Simulation summary

Within GGA-PBEsol, the (100) VMoC surface in I-4m2, no. 119 (6.2 Å film) is found to have a theoretical band gap of 0.00 eV. In the lab, bulk VMoC (hexagonal) shows a band gap of 0 eV (a metal, no gap).

SnSiO4 in P2_1, no. 4 was studied in GGA-PBEsol, where its theoretical band gap equals 2.47 eV.

the (0001) alpha-titanium surface in P6_3/mmc, no. 194 (11.5 Å film) was studied in WC, where its theoretical band gap equals 0.00 eV. Measurements on bulk Ti (P63/mmc) find a band gap of 0 eV (a metal, no gap).

Within HSE, Ge2N2O in Cmc2_1, no. 36 is found to have a theoretical band gap of 4.10 eV.

Cd4Hg4TeS3Se4 in R3m, no. 160 was studied in PBE+D3, where its theoretical band gap equals 0.00 eV.

Within PBE+D3, the (010) surface of Ga2AlAs3 in Imm2 (18.1 Å film) is found to have a theoretical band gap of 0.90 eV.

Within revPBE+D3(BJ), a slab cut parallel to the (001) plane of cadmium oxide (CdO) (about 12 Å thick, with Sr for the outermost Cd) is found to have a theoretical band gap of 0.60 eV.

Sc4YN5 in C2/m, no. 12 was studied in HSE, where its theoretical band gap equals 0.83 eV.

Within r²SCAN, the (001) cubic scandium nitride surface (8.9 Å film) is found to have a theoretical band gap of 0.39 eV. Experiment gives bulk ScN (Fm-3m) a band gap of 0.9 eV.

A slab cut parallel to the (110) plane of nickel (Ni) (about 9 Å thick, with Co for the outermost Ni) was studied in GGA-PBE, where its theoretical band gap equals 0.00 eV.

the (11-20) GaAlNP surface in P3m1, no. 156 (7.1 Å film) was studied in HSE, where its theoretical band gap equals 1.95 eV.

Within HSE06@PBE, the (10-10) 2H-aluminum nitride surface (10.8 Å film) is found to have a theoretical band gap of 3.96 eV. As measured, bulk AlN (2H, P63mc) has a band gap of 6.2 eV (direct).

A slab cut parallel to the (110) plane of gallium nitride (GaN) (about 10 Å thick, with In for the outermost Ga) was studied in r2SCAN+D3(BJ), where its theoretical band gap equals 0.44 eV.

Within LDA, the (100) Mg4ZnO5 surface in C2/m, no. 12 (4.3 Å film) is found to have a theoretical band gap of 0.37 eV.

Within GGA-PBE, ScZr2TaO8 in I-4 is found to have a theoretical band gap of 3.65 eV.

the (11-20) VNbC2 surface in P-6m2, no. 187 (7.3 Å film) was studied in GGA-PBEsol, where its theoretical band gap equals 0.00 eV.